Simulation summary

LDA run on MoWS4 [P-6m2], under biaxial strain of +1% in the (0001) plane finished: computed minimum direct energy gap = 1.493 eV [observed: unstrained MoWS4 (alloy, P63/mmc): smallest direct gap 1.92 eV (80 K, reflectance)]
PBE+D3(BJ) run on AgBiPI [R3m] (remark: without LO-TO splitting) finished: ω_max(Γ) = 249 cm^-1
PBE run on ErNiPb [Pnma] finished: formation energy per atom = -0.4 eV per atom
PET-OMat-S+D3(BJ) (machine-learned potential) run on Cd2ZnSTe2 [Imm2], under biaxial strain of +1% in the (001) plane finished: volume = 29 Å^3/atom
r²SCAN run on caesium silver antimony iodide [P4/mmm], uniaxial [110] strain of -2.25%, laterally clamped finished: computed band-gap energy = 0.0 eV
PBEsol run on MoReS6 [P4/m], 8 GPa finished: volume = 19 Å^3/atom
PBE run on Fe3Pt3PdNi5 [Pm], uniaxial [100] strain of +1.5%, laterally clamped finished: computed band-gap energy = 0.0 eV
PBE run on Hf2ZrO6 [P-3m1] finished: computed band-gap energy = 3.7 eV
LDA run on As2S2Te [I41md] (remark: doubtful: it relaxed to a cell whose proportions differ from the given one's by over 8%) finished: volume = 23 Å^3/atom
r²SCAN run on cadmium(II) telluride, +2.4% [111] uniaxial strain finished: computed minimum direct energy gap = 1.058 eV [observed: unstrained CdTe (F-43m): band gap 1.4 eV (298 K, direct)]
MACE-MPA-0 (machine-learned potential) run on beryllium selenate [I-4] finished: G_H = 28.99 GPa, Young's modulus (Voigt–Reuss–Hill average) = 67.53 GPa, C11 = 78.13 GPa, C12 = -11.77 GPa, C13 = 27.16 GPa, C33 = 70.94 GPa
LAK run on Pb2SSe [P4/mmm] finished: computed minimum direct energy gap = 0.771 eV [observed: PbS0.5Se0.5 (alloy, Fm-3m): band gap 0.33 eV (300 K)]
PBE run on dipalladium silicide [P63/mmc], 3 GPa finished: lattice parameter a = 4.179 Å, unit-cell parameter c = 5.625 Å, D_calc = 9.406 g/cm^3, avg. NN distance r_NN = 2.539 Å, average distance from the Pd site to its first coordination shell = 2.750 Å [observed: Pd2Si (hexagonal, large cell, P-62m) at ambient pressure: density 9.46 g/cm³]
PBEsol run on AuCuSn2 [P-6m2] finished: formation energy per atom = -0.1 eV per atom
PBE run on In2PtBi2 [C2/c], +1.2% biaxial strain in the (001) plane finished: volume = 27 Å^3/atom
r²SCAN run on 3C-carborundum [F-43m] (remark: doubtful: it includes the strain energy of another functional's geometry) finished: relative energy E_rel (reference: P-6m2 structure) = -509.3 meV/atom
PBEsol run on TiWO5 [C2] (remark: doubtful) finished: electron effective mass = 1.94 m_e
r2SCAN+rVV10 run on MoSeTe [P-3m1], under biaxial strain of +3% in the (0001) plane finished: computed minimum direct energy gap = 1.120 eV
HSE06 run on HfSnSe2S2, sheet, +0.8% uniaxial strain in its plane, at right angles to a shortest lattice vector (remark: doubtful) finished: ionization potential (IP) = 6.5 eV
PBEsol run on ScInSi2O7 [C2], +2% biaxial strain in the (010) plane, other dimensions held finished: avg. NN distance r_NN = 1.735 Å, distance from silicon to the closest atom in its first coordination shell = 1.634 Å, d_max from Si to its first coordination shell = 1.659 Å
rigid-ion Morse (force field) run on Ba2TiSnO6 [Fm-3m], under biaxial strain of -1.2% in the (001) plane finished: strain energy per atom = 3.036 meV/atom, mean biaxial stress (tension positive) = -3.099 GPa
PW91 run on MgHgZn3S5 [R3m] finished: lowest zone-centre optic mode frequency (negative when imaginary) = 25.02 cm^-1
RPBE run on rocksalt zirconium(III) nitride [Fm-3m] finished: volume = 12 Å^3/atom [observed: volume 11.99 Å³/atom (diffraction)]
PBEsol run on ScInAl2O6 [R3], -1% biaxial strain in the (10-10) plane (remark: doubtful) finished: direction-averaged hole mass m_h (harmonic mean) = 1.984 m_e
r²SCAN run on Zn4ZrSb2As2 [P4/mmm], under biaxial strain of -3% in the (001) plane finished: volume = 22 Å^3/atom
GFN1-xTB (tight binding) run on Ge3C [P-4m2] finished: G_H = 49.30 GPa, Young's modulus (Voigt–Reuss–Hill average) = 126.7 GPa, C11 = 179.9 GPa, C12 = 51.35 GPa, C13 = 67.88 GPa, C33 = 150.1 GPa
PBEsol run on WMoSe6 [P4/mmm] finished: D_calc = 5.353 g/cm^3, avg. NN distance r_NN = 2.442 Å, lattice parameter a = 4.888 Å, unit-cell parameter c = 9.785 Å, Se-site bond length averaged over the 2 nearest neighbours = 2.445 Å
PBE run on Cu2AuSb [F-43m] finished: electronic density of states near the Fermi level (within about 0.2 eV) = 0.469 states/eV per atom, mean Fermi velocity ⟨v_F⟩ = 5.575 10⁵ m/s
PBE run on K2LaLuTe4 [C2/m] (remark: doubtful) finished: electron effective mass = 0.50 m_e
PBE run on WIrO6 [P4/mmm], under biaxial strain of -1% in the (100) plane finished: volume = 13 Å^3/atom
MACE-MPA-0 (machine-learned potential) run on Fe3Co4Ni5 [P2/m] finished: B_0 = 189 GPa
mBJ run on Na2Bi2S3Se [Imm2], +1.6% [001] uniaxial strain (remark: doubtful: the k-points may have missed a band edge, or a crossing of bands) finished: computed band-gap energy = 1.2 eV